First-principles data

LuMnSi [Pnma] / r2SCAN / rigidity modulus: 67 GPa / E-modulus: 162 GPa
Ti2GeO2 [Pnma] / r2SCAN / enthalpy of formation: -2.0 eV per atom
AgTiNbO5 [P-1] / r2SCAN+rVV10 / enthalpy of formation: -2.6 eV per atom
LuTcN3 [Pnma] / r2SCAN / volume: 11 Å3/atom
TaNb3Mn8Sn4 [Pm-3m], double counting: fixed, bands: r2scan, kelvin: 600 / r2SCAN+DMFT at 600 K with a fixed double counting / proportion of states on the magnetic ions at the poorer edge of the DMFT band gap, defined as 0 if the gap is absent or set by a broad band: 0.00 %
BaIn2BiSb [P-3m1] / r2SCAN+rVV10 / theoretical density: 6.38 g/cm³ / energy of cohesion: 3.16 eV per atom / total DOS at the Fermi energy: 0.00 per eV per atom
SrPtAl [P-6m2] / r2SCAN / rigidity modulus: 16 GPa / E-modulus: 44 GPa
TiGeO4 [Cmmm] / r2SCAN / volume: 10 Å3/atom
BiOSe2 [P-1], no spin / r2SCAN+rVV10 / theoretical density: 6.95 g/cm³ / energy of cohesion: 3.35 eV per atom
alumina [P2/m] / r2SCAN / volume: 11 Å3/atom; vs experiment: Al2O3 (R-3c): volume 8.47 Å³/atom (diffraction)
Ru3Ir [Pm-3m] / r2SCAN / net spin moment: 0.0 μB/atom
CaMn3Ge [P6/mmm] / r2SCAN / enthalpy of formation: 0.0 eV per atom
Zn2Be2Se3S [C2] / r2SCAN / theoretical density: 4.57 g/cm³ / energy above the lowest-energy combination of other phases: 36 meV/atom / energy of cohesion: 3.56 eV per atom
CoWO3(BO3) [P1] / r2SCAN+U (remark: the magnetic order is undecided) / maximum local magnetic moment: 3.01 μB / saturation magnetization: 0.00 T
Ca2FeRh4B4 [Fmmm] / r2SCAN / theoretical density: 6.73 g/cm³ / energy above the lowest-energy combination of other phases: 51 meV/atom / energy of cohesion: 5.61 eV per atom / total DOS at the Fermi energy: 0.05 per eV per atom
LuFe6Co4Si2 [Immm] / r2SCAN / rigidity modulus: 75 GPa / E-modulus: 196 GPa
CuMgFeRuO6 [P1] / r2SCAN / net spin moment: 0.0 μB/atom
CoGa2VTe6 [C2] / r2SCAN+rVV10 / enthalpy of formation: -0.3 eV per atom
Zr3NbRu4B8 [Pm] / r2SCAN / volume: 11 Å3/atom
Ni3InP5 [Pmn2_1] / r2SCAN+rVV10 / enthalpy of formation: -0.4 eV per atom
CaScCCl [P6_3mc] / AFQMC on cohesion (with the RPA's size correction) / cohesive energy from auxiliary-field quantum Monte Carlo: 4.83 eV per atom / ratio of the correlation contribution to the total cohesive energy: 34 %
zinc phosphate [Cmce] / HSE06 / computed smallest valence-to-conduction band separation at the same k-point: 5.25 eV
Fe3CoAl4 [P4/mmm], (104) surface / r2SCAN / work function: 4.6 eV
ScMnSi [Pnma] / r2SCAN / theoretical density: 4.28 g/cm³ / total DOS at the Fermi energy: 0.71 per eV per atom; vs experiment: ScMnSi (Fe2P type, P-62m): density 4.44 g/cm³ (X-ray density, X-ray diffraction)